Calculated properties

HSE06 run on Hg2Zn3SSe4 (space group R3m), +3.6% biaxial strain in the (11-20) plane, other dimensions held finished: theoretical Eg = 0.53 eV
PBE0-1/3 run on CaO2 (calcium peroxide) (space group C2/c) finished: theoretical Eg = 6.97 eV
r2SCAN+rVV10 run on Cu7Si (space group Fm-3m), +1% uniaxial strain along [110], other dimensions held finished: theoretical Eg = 0.00 eV
HSE06@PBE run on KSrCO3F (space group P-6m2) finished: theoretical Eg = 5.95 eV [expt.: optical gap 6.36 eV (single crystal, UV transmission cut-off wavelength)]